Computed values

In2ZnGeP4 (space group I-42m) by HSE06 hybrid DFT → calculated VBM–CBM gap 1.73 eV
GaAg2RuSc4 (space group R-3m) by DFT (PBEsol) → calculated VBM–CBM gap 0.00 eV
SnGaPtBaGe (space group Aem2), 1 + 1 superlattice by HSE06 hybrid DFT → calculated VBM–CBM gap 0.00 eV
Mn2FeIr2CoAl2 (space group P-4m2) by HISS → calculated VBM–CBM gap 0.00 eV
Zn2Ir2VTiMg2 (space group Pmn21), 2 + 2 superlattice by SG4 → calculated VBM–CBM gap 0.00 eV
PtAlMo6 (space group Pm-3), 1 + 1 superlattice by LAK → calculated VBM–CBM gap 0.00 eV
InAgSeS (space group Pc), 2 + 2 superlattice by r2SCAN meta-GGA → calculated VBM–CBM gap 0.00 eV
LaFI2, 2D sheet, two layers, parallel, I over La by r2SCAN meta-GGA → calculated VBM–CBM gap 3.11 eV
Ir2VTa (space group P4/mmm), 3 + 3 superlattice by r2SCAN meta-GGA → calculated VBM–CBM gap 0.00 eV
BiSnIn4Au4 (space group P3m1), 1 + 1 superlattice by r2SCAN meta-GGA → calculated VBM–CBM gap 0.00 eV
W3V (space group Immm) by r2SCAN meta-GGA → calculated VBM–CBM gap 0.00 eV
Al2HgAgO4 (space group P-6m2) by r2SCAN meta-GGA → calculated VBM–CBM gap 0.00 eV
ZnCdC2N4 (space group P-3m1), 3 + 3 superlattice by rVV10 → calculated VBM–CBM gap 2.07 eV
TiBaS3 (space group Pm-3m) by DFT (PBEsol) → calculated VBM–CBM gap 0.00 eV; vs lab value: TiBaS3 (quasi-1D hexagonal, P63cm): band gap 0.35 eV (polarised infrared transmission)
rhombohedral TiBaO3 by r2SCAN0 → calculated VBM–CBM gap 5.09 eV; vs lab value: TiBaO3 (P4mm): band gap 3.2 eV (undoped)
Cd3Mg3SeSTe4 (space group Cm), 1 + 1 superlattice by HSE06 hybrid DFT → calculated VBM–CBM gap 2.00 eV